{"compound": "NbRh2Zn", "space_group": "No. 139", "method": "PET-MAD-S 1.6 (machine-learned potential)", "remark": "doubtful: it relaxed to a cell whose proportions differ from the given one's by over 8%", "formation energy from the elements [eV/atom]": -0.6}
{"compound": "TaP (tantalum phosphide)", "space_group": "No. 109", "system": "scandium substitutional on tantalum, sublattice concentration 1/18", "method": "r2SCAN meta-GGA", "remark": "doubtful", "substitutional energy [eV]": 0.0}
{"compound": "NiAs-type MgTe", "space_group": "P63/mmc", "system": "V substituting for Mg, 1 in 36", "method": "PET-OMat-S (machine-learned potential)", "substitutional energy [eV]": 1.4}
{"compound": "NbS3Se3W2", "space_group": "No. 156", "system": "neutral selenium vacancy (site 1 of 3), 36 atoms per supercell", "method": "DFT-LDA", "DOS near EF (about ±0.4 eV) [states/eV per atom]": 0.158}
{"compound": "CSi7Sn2 (11-20) surface", "space_group": "No. 160", "system": "thickness t = 5.8 Å", "method": "HSE06 hybrid DFT", "DOS near EF (about ±0.2 eV) [states/eV per atom]": 0.197}
{"compound": "Au2SnSrZn (100) surface", "space_group": "No. 119", "system": "thickness t = 8.8 Å", "method": "HSE06 hybrid DFT", "remark": "doubtful: it includes the strain energy of another functional's geometry", "surface energy γ [J/m2]": 0.8}
{"compound": "NiPt2", "space_group": "No. 139", "method": "optB86b-vdW", "DOS near EF (about ±0.2 eV) [states/eV per atom]": 1.496, "mean carrier speed at the Fermi energy [10⁵ m/s]": 3.461, "spin polarization P close to the Fermi level [%]": -33.95, "max. atomic spin moment ms [Bohr magnetons]": 0.770}
{"compound": "IrPTe", "space_group": "No. 61", "method": "HSE06 hybrid DFT", "theoretical widest gap in the density of states around EF [eV]": 1.579, "theoretical HOMO-LUMO gap [eV]": 1.579}
{"compound": "BaGaSb3Sn", "space_group": "No. 11", "system": "neutral antimony vacancy (next to 2 Ba, 3 Ga and 1 Sn), 24 atoms per supercell", "method": "MS-B86bl", "DOS near EF (about ±0.4 eV) [states/eV per atom]": 0.359}
{"compound": "Co4InMn2Zn", "space_group": "No. 123", "method": "r2SCAN meta-GGA", "remark": "doubtful", "volume per atom [Å³ per atom]": 13}
{"compound": "BaCuCrTe3", "space_group": "P21/m", "system": "(010) surface, 6.3 Å film", "method": "optB88-vdW", "remark": "doubtful: it includes the strain energy of another functional's geometry", "surface energy γ [J/m2]": 0.7}
{"compound": "In3Rh7 (110) surface", "space_group": "No. 12", "system": "thickness t = 7.7 Å", "method": "rMS-RPBEl", "remark": "doubtful: it includes the strain energy of another functional's geometry", "surface energy γ [J/m2]": 1.8}
{"compound": "FH2K2Rb", "space_group": "No. 139", "system": "neutral hydrogen vacancy, 30 atoms per supercell", "method": "DFT-LDA", "total magnetic moment per cell [Bohr magnetons]": 1, "max. atomic spin moment ms [Bohr magnetons]": 0.126}
{"compound": "BaSr2Sc2O6", "space_group": "I4/mmm", "system": "Bi substituting for Sr, 1 in 6", "method": "HSE06 hybrid DFT", "remark": "doubtful: it includes the strain energy of another functional's geometry", "substitutional energy [eV]": 5.6}
{"compound": "BaCa4Sr2 (11-20) surface", "space_group": "No. 156", "system": "thickness t = 4.0 Å", "method": "r2SCAN meta-GGA", "mean nearest-neighbor separation [Å]": 4.026, "slab thickness between the outermost nuclei [Å]": 2.869, "smallest interatomic separation [Å]": 3.935}
{"compound": "WMo4N5", "space_group": "P-6m2", "system": "neutral Mo vacancy (site 1 of 2), 40-atom cell", "method": "r²SCAN+SOC", "remark": "doubtful: the cells may differ in a second way, such as a distortion that only some of them made, so their differences needn't come from the stated change", "DOS near EF (about ±0.4 eV) [states/eV per atom]": 0.439}
{"compound": "Al4CuInO8", "space_group": "No. 216", "system": "neutral indium on the aluminum site, 56-atom supercell, referenced to the pure elements", "method": "PET-OMat-S (machine-learned potential)", "defect formation energy [eV]": 4.0}
{"compound": "Sr2Pt3NiAl4", "space_group": "C222", "system": "K substituting for Sr, 1 in 6", "method": "BEEF-vdW", "DOS near EF (about ±0.4 eV) [states/eV per atom]": 0.502}
{"compound": "ordered Hf0.5Zr1.5Pd", "space_group": "No. 99", "system": "indium substitutional on palladium (next to 8 Zr), sublattice concentration 1/8", "method": "r2SCAN meta-GGA", "substitutional energy [eV]": 1.0}
{"compound": "Co5Ru2 (0001) surface", "space_group": "No. 166", "system": "thickness t = 14.2 Å", "method": "DFT (PBEsol)", "net magnetization [μB/atom]": 1.1}
{"compound": "AgHfZn", "space_group": "No. 129", "method": "DFT (PBEsol)", "theoretical band gap [eV]": 0.0}
{"compound": "Mg4ScSe5 (100) surface", "space_group": "No. 139", "system": "thickness t = 3.8 Å", "method": "HSE06 hybrid DFT", "remark": "doubtful: it includes the strain energy of another functional's geometry", "surface energy γ [J/m2]": 0.6}
{"compound": "GaLaRh (11-20) surface", "space_group": "No. 194", "system": "thickness t = 6.5 Å", "method": "r2SCAN meta-GGA", "remark": "doubtful: the cell's symmetry or starting geometry may have kept it from a lower structure", "mean nearest-neighbor separation [Å]": 2.681, "slab thickness between the outermost nuclei [Å]": 4.441, "smallest interatomic separation [Å]": 2.376}
{"compound": "I6K2NaY", "space_group": "No. 146", "system": "tellurium substitutional on iodine (site 2 of 2), sublattice concentration 1/18", "method": "DFT (PBEsol)", "total magnetic moment per cell [Bohr magnetons]": 1, "max. atomic spin moment ms [Bohr magnetons]": 0.522}
{"compound": "Zr3Ti3NbN7", "space_group": "R3m", "method": "r²SCAN+SOC", "DOS near EF (about ±0.4 eV) [states/eV per atom]": 0.392}
{"compound": "CaZn2Si2", "space_group": "I4/mmm", "system": "As substituting for Si, 1 in 10", "method": "HSE06 hybrid DFT", "DOS near EF (about ±0.4 eV) [states/eV per atom]": 0.220}
{"compound": "In5Ga2Te5Se2", "space_group": "P1", "system": "neutral In vacancy (site 2 of 5), 42-atom cell", "method": "SOGGA", "DOS near EF (about ±0.4 eV) [states/eV per atom]": 0.367}
{"compound": "Mn3Pt12Ga", "space_group": "P4/mmm", "method": "MACE-MPA-0 (machine-learned potential)", "formation energy from the elements [eV/atom]": -0.4}
{"compound": "Ti2CuAl3", "space_group": "P3m1", "system": "neutral Al vacancy (site 2 of 3), 24-atom cell", "method": "DFT-LDA", "DOS near EF (about ±0.4 eV) [states/eV per atom]": 0.711}
{"compound": "CrF4Na2 (010) surface", "space_group": "No. 14", "system": "thickness t = 14.0 Å", "method": "MACE-MPA-0 (machine-learned potential)", "surface energy γ [J/m2]": 0.4}
{"compound": "scheelite-type scandium vanadate (001) surface", "system": "thickness t = 7.9 Å", "method": "HISS", "theoretical band gap [eV]": 4.8, "experimental value": "bulk ScVO4 (I41/amd): optical gap = 3.49 eV (77 K, lowest band of the luminescence excitation spectrum)"}
{"compound": "SnB2O3F2", "space_group": "P31m", "system": "sheet, 1 layer", "method": "HSE06 hybrid DFT", "theoretical band gap [eV]": 5.2, "experimental value": "bulk SnB2O3F2 (P31m): band gap = 5.1 eV (powder, UV-vis reflectance)"}